Computed values

ζ′-Au₅Sn in R32 (cell parameters taken from Au₅Ga) was studied in DFT-PBEsol, where its ⟨dNN⟩ equals 2.850 angstrom and its avg. NN distance at the Sn site (12 neighbors) equals 2.880 angstrom.
TiMoN₂ in P6̄m2 ((0001) biaxial strain, ε = +1%) was studied in CHGNet 0.3.0 (machine-learned potential), where its average volume per atom equals 10 Å³/atom.
Within rSCAN, neodymium dioxide in Fm3̄m (under an applied pressure of 4 GPa) is found to have a magnetization M of 0.7 μB per atom.
Within DFT-PBEsol, a 2D sheet of InGa₂Sb₃Te₉ is found to have a cell length a of 7.171 angstrom, a ⟨dNN⟩ of 2.881 angstrom and a vertical height h between the lowest and highest atoms of 7.000 angstrom.
GeSi₂O₆ in C2 (-2.4% strain applied along the [100] axis) was studied in DFT-PBE, where its cell length a equals 8.599 angstrom, its unit-cell edge length b equals 5.020 angstrom, its unit-cell edge length c equals 5.603 angstrom, its crystal density equals 3.087 g/cc, its ⟨dNN⟩ equals 1.644 angstrom and its shortest center-to-vertex distance in the Si coordination polyhedron equals 1.627 angstrom.
Within rev-vdW-DF2, WMoN₃F₃ in Cm is found to have an average volume per atom of 16 Å³/atom.
Within DFT-PBEsol, orthorhombic MgGeN2 in Pna21 is found to have a calculated band gap of 2.9 eV. Experimentally, MgGeN2 (Pna21) has a band gap of 4.28 eV (film, optical transmittance).
silicon(IV) oxide in Fd3̄m ((111) biaxial strain, ε = +0.5%) was studied in DFT-PBEsol, where its cell length a equals 7.446 angstrom, its crystal density equals 1.934 g/cc, its ⟨dNN⟩ equals 1.611 angstrom, its shortest center-to-vertex distance in the Si coordination polyhedron equals 1.609 angstrom, its longest Si–neighbour distance in the first coordination sphere equals 1.613 angstrom and its strain perpendicular to the (111) plane equals -0.368 %. As measured, unstrained SiO2 (high cristobalite, Fd-3m) has a = 7.13 Å (high-temperature cubic phase). As measured, unstrained SiO2 (β-cristobalite, Fd-3m) has a density of 2.2 g/cm³ (high-temperature form).
Within DFT (LDA), L12 LuAl₃ (remark: doubtful) is found to have an average band velocity magnitude at EF of 7.592 10⁵ m/s.
rock-salt PbSe in Fm-3m was studied in HSE03, where its calculated band gap equals 0.6 eV. When it is measured, the band gap is 0.26 eV (295 K, optical absorption edge).
tin ditelluride in P6₃mc was studied in PBE+D3(BJ), where its average volume per atom equals 30 Å³/atom.
Within DFT-PBE, LiNbBr₆ in R3̄ is found to have a calculated Eg^dir of 1.368 eV.
Ta₅CrC₆ in Cmmm was studied in DFT-PBE, where its N(E) within ~0.4 eV of EF equals 0.315 states/eV per atom, its DOS spin polarization near EF equals 1.59 % and its maximum local spin moment equals 1.974 μB.
Within GFN1-xTB (tight binding), GaAl2P3 in P3m1 is found to have an average volume per atom of 22 Å³/atom.
Pb₄S₃Te in Cm (P1 configuration, 46% heteroatomic pairs) was studied in DFT-PBE, where its crystal density equals 7.355 g/cc, its ⟨dNN⟩ equals 2.913 angstrom, its cell length a equals 15.35 angstrom, its unit-cell edge length b equals 8.670 angstrom, its unit-cell edge length c equals 7.566 angstrom and its lattice angle β of the conventional cell equals 109.2 degrees.
Within SevenNet-0 (machine-learned potential), CdZnGa₄O₈ in F4̄3m is found to have a Voigt–Reuss–Hill shear modulus of 54.03 GPa, a polycrystalline Young's modulus (Hill) of 146.1 GPa, an elastic stiffness c11 of 204.6 GPa, an elastic stiffness c12 of 144.0 GPa and an elastic stiffness c44 of 79.54 GPa.